Simulation summary

## FeNiCuKrS4 (P21/m)
r2SCAN+rVV10 results
formation enthalpy: -0.33 eV atom⁻¹

## BeSrO2 (P3121)
r²SCAN results
formation enthalpy: -2.94 eV atom⁻¹

## FeNb2 (Cmmm)
r²SCAN results
formation enthalpy: 0.08 eV atom⁻¹

## YSr2F7 (P-1)
r²SCAN results
formation enthalpy: -4.34 eV atom⁻¹

## AlIn2N2 (I-4m2)
r²SCAN results
formation enthalpy: -0.45 eV atom⁻¹

## BiSr3O5 (P-1)
r²SCAN results
formation enthalpy: -2.41 eV atom⁻¹

## WBa2PN5 (P21)
r²SCAN results
formation enthalpy: -0.94 eV atom⁻¹

## w-boron nitride (P63mc)
HSE06+D3 results
formation enthalpy: -1.36 eV atom⁻¹
lab value: formation enthalpy = -263.2 kJ/mol (powder, 298.15 K, fluorine bomb calorimetry)

## FeYAsO6 (Pna21)
r2SCAN+U+rVV10 results
formation enthalpy: -2.12 eV atom⁻¹

## ZrRhTe4 (C2/m)
r2SCAN+rVV10 results
formation enthalpy: -0.73 eV atom⁻¹

## Sn9Au6Li (P3m1)
r²SCAN results
formation enthalpy: -0.15 eV atom⁻¹

## Al6ON3 (P3m1)
r²SCAN results
formation enthalpy: -1.35 eV atom⁻¹

## InSc2N2 (Pmmn), no spin
r²SCAN results
formation enthalpy: -1.71 eV atom⁻¹

## beryllium diboride (F-43m)
r²SCAN results
formation enthalpy: -0.01 eV atom⁻¹
lab value: BeB2 (phase not stated): formation enthalpy = -15.5 kcal/mol (298 K)

## manganous oxide (P-6m2)
r2SCAN+U results
formation enthalpy: -1.61 eV atom⁻¹
lab value: MnO (manganosite, Fm-3m): formation enthalpy = -92 kcal/mol (298 K)

## Si3BN5 (P-6)
r²SCAN results
formation enthalpy: -1.21 eV atom⁻¹

## Mg7V5O12 (Cm)
r2SCAN+U results
formation enthalpy: -2.66 eV atom⁻¹

## Zn2AlO6As (Pbcm)
r2SCAN+rVV10 results
formation enthalpy: -2.03 eV atom⁻¹

## TiScSbO6 (Pnc2)
r2SCAN+rVV10 results
formation enthalpy: -2.87 eV atom⁻¹

## SrMoFe (P4/nmm)
r²SCAN results
formation enthalpy: 0.09 eV atom⁻¹

## LaCoC (P4/mmm)
r²SCAN results
formation enthalpy: -0.16 eV atom⁻¹

## Ba2CuZrN3 (C2/m)
r²SCAN results
formation enthalpy: -0.80 eV atom⁻¹

## Au2O2F6 (P21)
r2SCAN+rVV10 results
formation enthalpy: -0.92 eV atom⁻¹

## CuTiO5Se (P21/c)
r2SCAN+rVV10 results
formation enthalpy: -1.75 eV atom⁻¹

## CuLiTe (P63mc)
r2SCAN+rVV10 results
formation enthalpy: -0.59 eV atom⁻¹

## SnGaBi2Te6 (Cm)
r2SCAN+rVV10 results
formation enthalpy: -0.21 eV atom⁻¹

## PtTaTe3 (P3)
r2SCAN+rVV10 results
formation enthalpy: -0.38 eV atom⁻¹

## BiPt4Sc4Sb3 (P-43m)
r²SCAN results
formation enthalpy: -1.24 eV atom⁻¹

## RuTi2O (P4/mmm)
r²SCAN results
formation enthalpy: -1.39 eV atom⁻¹

## ZrSr3O5 (P-6m2)
r²SCAN results
formation enthalpy: -3.06 eV atom⁻¹

## 1T-chromium ditelluride
r2SCAN+rVV10 results
formation enthalpy: -0.36 eV atom⁻¹

## BaPd3Si5 (C2/m)
r²SCAN results
formation enthalpy: -0.51 eV atom⁻¹